compound	space group	case	functional	remark	bulk modulus B0 [GPa]	expt.
Nb5Se4	#87	at the lattice parameters of Hf5Se4	DFT (r2SCAN)	-	47	-
WMn2AlB4	Pmmm	-	MACE-MPA-0 (machine-learned potential)	-	237	-
ZrSiSe4	I41/a	-	SevenNet-l3i5 (machine-learned potential)	-	81	-
CsCa2BiO5	#71	-	DFT-PBEsol	-	94	-
HfGeO4	#65	-	SevenNet-0 (machine-learned potential)	-	206	HfGeO4 (I41/a): bulk modulus 242 GPa (high-pressure angle-dispersive powder X-ray diffraction)
FeCoNi14	#38	-	EAM (force field)	-	164	-
Ti6Al2O	#164	-	MACE-MPA-0 (machine-learned potential)	doubtful: the cell is unstable against strain in DFT	155	-
CuZnAlSe3	#8	-	SevenNet-l3i5 (machine-learned potential)	-	61	-